Calculated properties

PBE+D3(BJ) run on Sn2Mo2S7Se [P3m1] finished: lattice constant a = 3.368 Å, lattice constant c = 24.13 Å
PBEsol run on magnesium telluride (MgTe) [P6_3mc] finished: lattice constant a = 4.559 Å, lattice constant c = 14.85 Å, density = 3.776 g/cm³, mean distance to the nearest neighbour = 2.788 Å, shortest distance between two atoms = 2.786 Å [lab value: MgTe (wurtzite, P63mc): density 3.85 g/cm³]
PBEsol run on S-phase MgCuAl2 finished: lattice constant a = 3.984 Å, lattice constant b = 9.230 Å, lattice constant c = 7.048 Å, density = 3.635 g/cm³, mean distance to the nearest neighbour = 2.521 Å, shortest distance between two atoms = 2.486 Å [lab value: a = 4.012, b = 9.265, c = 7.124 Å (diffraction, on the paper's own axes)]
PBEsol run on GeSi2N4 [Pm], C_N (site 4 of 8), 4.17% C-doped finished: lattice constant a = 7.758 Å, lattice constant b = 2.975 Å, lattice constant c = 7.765 Å, mean distance from the doped site to its 3 nearest neighbours = 1.833 Å, change in volume per atom = 0.749 %
PBEsol run on α-trimagnesium dibismuthide finished: lattice constant a = 4.661 Å, lattice constant c = 7.316 Å [lab value: a = 4.675, c = 7.39 Å (hexagonal)]
PBEsol run on griceite (lithium fluoride) finished: lattice constant a = 4.002 Å [lab value: a = 4.02 Å]
PBEsol run on Li3CrO4 [Pmn21] finished: lattice constant a = 6.263 Å, lattice constant b = 5.402 Å, lattice constant c = 4.920 Å
PBEsol run on HfTi4N5 [I4/m], Zr substituting for Hf, 16.7% Zr finished: lattice constant a = 6.762 Å, lattice constant c = 4.282 Å, mean distance from the doped site to its 6 nearest neighbours = 2.183 Å, change in volume per atom = 0.096 %